DFT (PBE) predicts that cubic Mn12Ni9Tl2P6 (space group Fm-3m) has a volume of 11.8 Å³/atom.
DFT (r2SCAN) predicts that CsCl-type NiGa has a volume of 11.9 Å³/atom. Experimentally, it has a volume of 12.09 Å³/atom (diffraction).
DFT (PBEsol) predicts that 3C-barium ruthenate ([110]–[001] shear strain: +2.25%) has a net magnetic moment of 0.25 μB/atom. In the lab, unstrained BaRuO3 (3C cubic perovskite, Pm-3m) shows a saturation moment per atom of 0.16 μB.
GW (G0W0 from PBE) gives zinc selenide (uniaxial strain ∥ [111]: +2%) a theoretical band gap of 2.25 eV. In experiments on unstrained ZnSe (F-43m), the band gap is 2.7 eV (bulk).
DFT (PBEsol) gives tetragonal Ba3ZrTi2O9 (space group P4/mmm) ((100) biaxial strain, ε = -3%) a volume of 12.7 Å³/atom.
DFT (PBE) gives olivine lithium manganese arsenate (uniaxial strain ∥ [001]: +0.5%) (remark: not the ground state) a volume of 12.0 Å³/atom.
WC predicts that rhombohedral MnCdTe2 (space group R3m) (2 GPa) (remark: not the ground state) has a largest spin moment on one atom of 4.125 μB.
DFT (PBE) gives tetragonal CuAuSn (space group I4/mmm) a volume of 18.8 Å³/atom.